1. tetragonal ordered BeS$_{0.5}$Se$_{0.5}$ (I$\bar{4}$2d, No. 122): PBEsol+D3(BJ) volume 15.0 Å³/atom
2. orthorhombic CsKMoOF$_{5}$ (Imm2, No. 44), under biaxial strain of -1% in the (010) plane: DFT (r2SCAN) volume 19.1 Å³/atom
3. C15 UIr$_{2}$: DFT (r2SCAN) (remark: doubtful) volume 17.8 Å³/atom; vs measured: volume = 17.64 Å³/atom (diffraction)
4. orthorhombic ordered InP$_{0.25}$As$_{0.25}$Sb$_{0.5}$ (Pmm2, No. 25): DFT (r2SCAN) volume 31.0 Å³/atom
5. tetragonal PbGeAs$_{2}$ (I$\bar{4}$2d, No. 122): DFT (r2SCAN) volume 26.6 Å³/atom
6. orthorhombic AuCu$_{5}$ (Pmmn, No. 59), -1.5% uniaxial strain parallel to [001]: DFT (r2SCAN) volume 12.5 Å³/atom
7. trigonal TiTa$_{3}$Si$_{2}$C$_{6}$ (P3m1, No. 156): DFT (PBEsol) volume 12.6 Å³/atom
8. orthorhombic Ca$_{2}$RuPdZn (Imm2, No. 44): DFT (r2SCAN) volume 20.7 Å³/atom
9. rhombohedral IrAlF$_{6}$ (R$\bar{3}$, No. 148): DFT (PBEsol) volume 11.5 Å³/atom
10. InAlP2 (P3m1): SCAN volume 22.8 Å³/atom
11. orthorhombic copper germanium selenide, +1.5% uniaxial strain parallel to [010]: PET-OMat-S (machine-learned potential) volume 22.4 Å³/atom; vs measured: unstrained Cu2GeSe3 (Cc): volume = 21.48 Å³/atom (293 K, diffraction)
12. MgTiAu4 (Cmmm): DFT (r2SCAN) volume 17.0 Å³/atom
13. tetragonal ordered Sn$_{0.5}$Ge$_{0.5}$O$_{2}$ (I$\bar{4}$, No. 82): hybrid DFT (HSE06) volume 19.6 Å³/atom
14. monoclinic AuAl$_{2}$S$_{3}$I (Cm, No. 8): PET-OMat-S (machine-learned potential) volume 24.6 Å³/atom
15. rhombohedral NiAgPt$_{5}$ (R3m, No. 160): DFT (r2SCAN) volume 15.0 Å³/atom
16. VCoGe (I4mm): hybrid DFT (HSE06) volume 12.0 Å³/atom
17. cubic Ti$_{3}$GaC (Pm$\bar{3}$m, No. 221), under biaxial strain of -1.5% in the (001) plane: DFT (PBEsol) volume 13.6 Å³/atom
18. tetragonal yttrium orthoniobate: hybrid DFT (HSE06) volume 12.3 Å³/atom; vs measured: YNbO4 (C2/c): volume = 12.36 Å³/atom (diffraction)
19. tetragonal Ru$_{2}$Co$_{11}$NiZn$_{2}$ (I4/mmm, No. 139), under biaxial strain of -2% in the (001) plane: DFT (PBEsol) volume 10.8 Å³/atom
20. orthorhombic Ca$_{4}$Au$_{4}$AlCd (Pmmm, No. 47): PET-OMat-S (machine-learned potential) volume 24.4 Å³/atom
21. monoclinic ordered Ga$_{2}$Si$_{0.75}$Ge$_{0.25}$O (C2, No. 5): PET-MAD-S 1.6 (machine-learned potential) volume 16.7 Å³/atom
22. triclinic NiTa$_{2}$Cl$_{12}$ (P$\bar{1}$, No. 2), -3.6% uniaxial strain parallel to [100]: rVV10 volume 23.3 Å³/atom
23. monoclinic ordered Mg$_{0.25}$Cd$_{0.75}$Se (C2/m, No. 12), +3% uniaxial strain parallel to [100]: hybrid DFT (HSE06) volume 22.7 Å³/atom
24. Pd2InSn (Pmmm): DFT (PBEsol) volume 18.0 Å³/atom